Simulation summary

When hexagonal Rh3Ni2B4 (P63/mmc) is calculated with DFT (PBE), the largest spin moment on one atom is 0.000 μB.

When tetragonal BaSrTi2O6 (P4/mmm) is calculated with SCAN (remark: doubtful), the hole mass (harmonic mean over directions) is 1.196 m_e.

When hexagonal Ga2TeSe (P63mc) is calculated with rev-vdW-DF2, the mean electron effective mass is 0.09 electron masses.

We ran DFT (PBEsol) on orthorhombic AuAgCd2 (Pmm2) and found that its volume is 18.2 Å³ per atom. In the lab, AuAgCd2 (Fm-3m) shows a volume of 18.35 Å³/atom (diffraction).

When hexagonal Cr3Co3Ir2 (P-6m2) ((0001)-plane biaxial strain: +1.6%) is calculated with DFT-LDA, the density of states within about 0.2 eV of the Fermi level is 1.050 states/eV per atom, the energy relative to the unstrained cell is 11.13 meV/atom and the mean in-plane stress, positive in tension is 9.571 GPa.

When monoclinic CoNiGeS4 (Cm) is calculated with DFT (PBE), the density of states within about 0.2 eV of the Fermi level is 0.458 states/eV per atom.

When orthorhombic SnSiO4 (C2221) ((001) plane strained biaxially by +2%, remaining dimensions unchanged) is calculated with DFT (PBEsol), the mean electron effective mass is 0.55 electron masses.

When rock-salt RbH (Fm-3m) is calculated with HSE06 hybrid DFT, the computed smallest direct gap is 3.918 eV. When it is measured, the band gap is 4.91 eV (powder, optical transmission).

When orthorhombic Zn3SO2 (Cmc21) ((001)-plane biaxial strain: +0.5%) is calculated with DFT (PBE), the hole mass (harmonic mean over directions) is 0.471 m_e, the energy relative to the unstrained cell is 0.369 meV/atom and the mean in-plane stress, positive in tension is 0.893 GPa.

When orthorhombic SrCaZr2O6 (Imm2) is calculated with DFT (PBEsol), the mean electron effective mass is 0.71 electron masses.

We ran PET-OMAD-S (machine-learned potential) on orthorhombic CuHfTiBi3 (Pmm2) (+4.5% shear deformation between [001] and [100]) and found that its energy relative to the unstrained cell is 3.958 meV/atom and its shear stress is 1.387 GPa.

When monoclinic Fe6Co (C2/m) (uniaxial strain ∥ [001]: -0.5%) is calculated with DFT (PBE), the longest distance from Co to its first shell of neighbours is 2.457 Å and the mean transverse strain is 0.121 %.

When hexagonal Li2Fe3TeO8 (P63mc) ((0001)-plane biaxial strain: +2.25%) is calculated with DFT (PBE), the spin polarisation near the Fermi level is -43.38 %, the largest spin moment on one atom is 3.875 μB, the energy relative to the unstrained cell is 5.408 meV/atom and the mean in-plane stress, positive in tension is 4.102 GPa.

We ran DFT (PBE) on tetragonal Ag6InSn (P4/mmm) and found that its volume is 19.2 Å³ per atom.

When Ir2Pd (I4/mmm) is calculated with PBE+SOC, the computed band gap is 0.00 eV.

We ran rVV10 on trigonal CuBi2InSe5 (P3m1) (remark: doubtful: it includes the strain energy of another functional's geometry) and found that its formation energy is -0.29 eV per atom.